First-principles data

Zn$_5$FeSc$_6$ [Immm]
functional: DFT (r2SCAN)
log moment slope with log volume: 2.68
hydrostatic bulk modulus: 79.5 GPa

AgLaCaTe$_3$ [P2$_1$/m]
functional: hybrid DFT (HSE06)
computed least direct gap: 1.24 eV
computed band gap with spin-orbit coupling: 1.04 eV
computed least direct gap with spin-orbit coupling: 1.14 eV

PaPb$_2$Cs$_2$S$_6$ [C2/m]
functional: r2SCAN+rVV10
volume: 32.5 Å³/atom

VTiNaF$_6$ [C2/c]
functional: r2SCAN+U
quadrupole coupling size (Ti): 47.4 MHz
highest NQR line (Ti): 10.2 MHz
field gradient Vzz (V): 1.08 ×10²¹ V/m²
field gradient's asymmetry (V): 0.43
quadrupole coupling size (V): 1.35 MHz
highest NQR line (V): 0.285 MHz

In$_3$IrF [Cmmm]
functional: r2SCAN+rVV10
reflectance (450 nm): 25 %
reflectance (550 nm): 15 %
reflectance (633 nm): 20 %
reflectance (650 nm): 23 %

NiY$_2$Se [Cmcm]
functional: DFT (r2SCAN)
electrons per atom (filled shells, Y 4d): 2.1
band centre from the Fermi level (filled shells, Y 4d): -2.53 eV
electrons per atom (filled shells, Ni 3d): 8.9
band centre from the Fermi level (filled shells, Ni 3d): -1.79 eV
electrons per atom (filled shells, Se 4p): 4.6
band centre from the Fermi level (filled shells, Se 4p): -4.75 eV

La₃ScMg [C2/m]
functional: DFT (r2SCAN)
elastic constant (C44): 8.2 GPa
elastic constant (C55): 23.7 GPa
elastic constant (C66): 32.8 GPa
elastic constant (C15): -5.3 GPa
elastic constant (C25): 2.6 GPa
elastic constant (C35): 3.9 GPa

Nb$_2$Lu$_2$O$_7$ [Fd-3m]
functional: DFT (r2SCAN)
bulk over shear modulus: 2.17
longitudinal sound speed: 6.25 km/s
transverse sound speed: 3.34 km/s
mean sound speed: 3.73 km/s
Debye temperature: 483 K
minimum lattice thermal conductivity: 1.4 W/(m K)

Al$_3$Au$_4$La$_2$Ge [P-4m2]
functional: DFT (r2SCAN)
reflectance (450 nm): 52 %
reflectance (550 nm): 57 %
reflectance (633 nm): 55 %
reflectance (650 nm): 53 %

Zn$_2$YSi$_2$ [I4/mmm]
functional: DFT (r2SCAN)
reflectance (450 nm): 52 %
reflectance (550 nm): 57 %
reflectance (633 nm): 62 %
reflectance (650 nm): 62 %

Bi$_3$InRh$_4$Sr$_2$ [P-4m2]
functional: DFT (r2SCAN)
nearest neighbours (Rh–Bi): 2.67 Å
nearest neighbours (Rh–In): 2.71 Å
nearest neighbours (Sr–Bi): 3.52 Å

VSe$_2$ (vanadium diselenide) [C2/m]
functional: r2SCAN+rVV10
log moment slope with log volume: 0.76
hydrostatic bulk modulus: 29.9 GPa
measured: VSe2 (1T trigonal, P-3m1): bulk modulus = 46.5 GPa (300 K, high-pressure powder x-ray diffraction)